Calculations on beta1-Cu3Al [Fm-3m] (P = 15 GPa) with r2SCAN meta-GGA yield a volume of 11 Å^3/atom.

With PBE+D3, we obtain for GeSiC2 [P-6m2] a volume of 16 Å^3/atom.

With DFT (PBEsol), we obtain for LaYRu4Si4 [Cmmm] a volume of 17 Å^3/atom.

Calculations on half-Heusler ScPdSb with optB88-vdW yield a volume of 22 Å^3/atom.

With PET-OMAD-S (machine-learned potential), we obtain for GeSi3 [P-4m2] (ε_biax = +2.4% in the (110) plane) a volume of 21 Å^3/atom.

Calculations on TiNiSi [F-43m] (at 5 GPa) with r2SCAN meta-GGA yield a volume of 14 Å^3/atom. In experiments on TiNiSi (Pnma) at ambient pressure, the volume is 13.19 Å³/atom (diffraction).

With PET-OMat-S (machine-learned potential), we obtain for MgZnO2 [P-6m2] a volume of 12 Å^3/atom.

Calculations on GaAl2N3 [I4/mmm] (uniaxial strain ε = +2% along [100]) with revTPSS yield a volume of 9 Å^3/atom.